Computed values

According to rev-vdW-DF2, Ti2MoZn (Fm-3m) (remark: doubtful: it includes the strain energy of another functional's geometry) has a formation energy of -0.18 eV/atom.

According to LDA, IBr3 (P-1, #2) (at 1 GPa) has a lowest optical phonon at the zone centre (negative if imaginary) of 38.34 cm⁻¹.

According to evGW0@r2SCAN, MgGa2Se4 (I-42m, #121) has a computed smallest direct gap of 2.688 eV. As measured, MgGa2Se4 (defect chalcopyrite-like, tetragonal, I-4) has a band gap of 2.96 eV (powder, 300 K, UV-Vis-NIR diffuse reflectance).

At the GGA-PBEsol level, Ba2Au4ZnGaIn2 (C222, #21) shows a formation energy of -0.52 eV/atom.

According to PET-OMAD-S (machine-learned potential), Lu2AuCuGe2 (P3m1, #156) has a formation energy of -0.72 eV/atom.

According to r²SCAN, ordered Hg0.25Cd0.75O (Pmmm, #47) (+3% uniaxial strain along [010], other dimensions held) has a computed band gap of 0.00 eV.

According to rMS-RPBEl, ordered BeSnP0.5As1.5 (C2, #5) (-1.5% biaxial strain in the (001) plane) has a computed smallest direct gap of 1.037 eV.

According to r²SCAN, ordered Cd0.4Zn0.6S0.4Se0.6 (R3m, #160) (+2% biaxial strain in the (11-20) plane) has a computed smallest direct gap of 1.022 eV.

At the r²SCAN level, Ba2AuIn3 (Cm, #8) (at 2 GPa) (remark: without LO-TO splitting) shows a highest zone-center phonon of 147 cm-1.

At the G0W0+BSE level, BaHfAs2O8 (C2/m, #12) (on the lattice of BaHfP2O8) shows a binding energy of the lowest direct exciton of 1.389 eV, an energy of the lowest bright exciton of 5.852 eV and a refractive index at 589 nm with excitons of 1.777.

According to GGA-PBEsol, VRh (Cmmm) (remark: without LO-TO splitting) has a highest zone-center phonon of 313 cm-1.

At the HSE level, SrMgO2 (P3_121, #152) shows a volume of 15.3 Å³/atom.

According to evGW0@r2SCAN, GeSi5C6 (P31m) (on the lattice of SnSi5C6) has a computed smallest direct gap of 3.240 eV.

At the PET-OMat-S (machine-learned potential) level, Ta2Ni (I4/mmm, #139) shows a volume of 15.7 Å³/atom. As measured, Ta2Ni (I4/mcm) has a volume of 15.69 Å³/atom (diffraction).

According to LDA, B7N6As (R3m, #160) has a density of states within about 0.4 eV of the Fermi level of 0.062 states/eV per atom.

At the GGA-PBEsol level, CoInO4 (P2_1/c, #14) (remark: without LO-TO splitting) shows a highest zone-center phonon of 683 cm-1.

At the r2SCAN+D3(BJ) level, Au2AsPS8 (C2, #5) shows a volume of 22.9 Å³/atom.

According to AM05, Ag2Cu3Al2 (C2/m, #12) has a density of states within about 0.4 eV of the Fermi level of 0.255 states/eV per atom.

At the GGA-PBEsol level, Li2NaZnF6 (I4/m) shows a density of 2.962 g/cm³, a mean distance to the nearest neighbour of 2.003 Å, a lattice constant a of 5.592 Å, a lattice constant c of 7.754 Å and a mean distance from the Li site to its 12 nearest neighbours of 2.820 Å.

At the GGA-PBEsol level, NiPt5Fe2 (I4/mmm, #139) (-2.4% biaxial strain in the (001) plane) shows a lowest optical phonon at the zone centre (negative if imaginary) of 63.78 cm⁻¹.

At the MVS level, Ti4SiC2Sb (P-6m2, #187) shows a computed band gap of 0.00 eV.

According to r²SCAN, SnNb2O6 (C2/c, #15) (-3.6% uniaxial strain along [100], other dimensions held) (remark: without LO-TO splitting) has a highest zone-center phonon of 906 cm-1.

At the HSE level, Ru4CuAl5 (P-6m2) shows a volume of 13.7 Å³/atom.

At the r2SCAN+rVV10 level, HfNb2WO10 (P4mm, #99) (remark: doubtful) shows a hole mass (harmonic mean over directions) of 0.597 m_e.

According to r²SCAN, Ti4GaGe (P-6m2) (on the lattice of Ti4GaSn) has a lowest optical phonon at the zone centre (negative if imaginary) of 117.6 cm⁻¹.

According to GGA-PBEsol, Ti2Pt2InBi (I-42d, #122) has an elastic Debye temperature of 255.7 K.

At the GGA-PBEsol level, La4O (Pm-3m) (-2.4% biaxial strain in the (110) plane) shows a lowest optical phonon at the zone centre (negative if imaginary) of 75.12 cm⁻¹.

According to LDA, Ni3Ge (I4/mmm, #139) has a density of states within about 0.2 eV of the Fermi level of 0.666 states/eV per atom and a mean Fermi velocity of 3.634 10⁵ m/s.

At the r2SCAN+rVV10 level, Ni3Sn (I4/mmm, #139) (-3% biaxial strain in the (110) plane, other dimensions held) shows a density of states within about 0.2 eV of the Fermi level of 0.542 states/eV per atom, a mean Fermi velocity of 4.608 10⁵ m/s, an energy relative to the unstrained cell of 33.87 meV/atom and a mean in-plane stress, positive in tension of -15.52 GPa.

According to r²SCAN, InAl2As3 (Imm2, #44) (-2.4% biaxial strain in the (001) plane) has a lattice constant a of 4.008 Å, a lattice constant b of 12.03 Å, a lattice constant c of 5.955 Å, a density of 4.553 g/cm³, a mean distance to the nearest neighbour of 2.461 Å and a shortest distance from As to its first shell of neighbours of 2.429 Å.

At the r²SCAN level, Nb2RuNi (P4/mmm, #123) (on the lattice of W2RuNi) shows a magnetic moment of 0.00 μB/atom.

At the r²SCAN level, ordered BaSe0.25S0.5Te0.25 (Pmmm, #47) shows a lowest optical phonon at the zone centre (negative if imaginary) of 41.78 cm⁻¹, a mean electronic relative permittivity of 4.736 and a long-wavelength refractive index (mean over directions) of 2.176.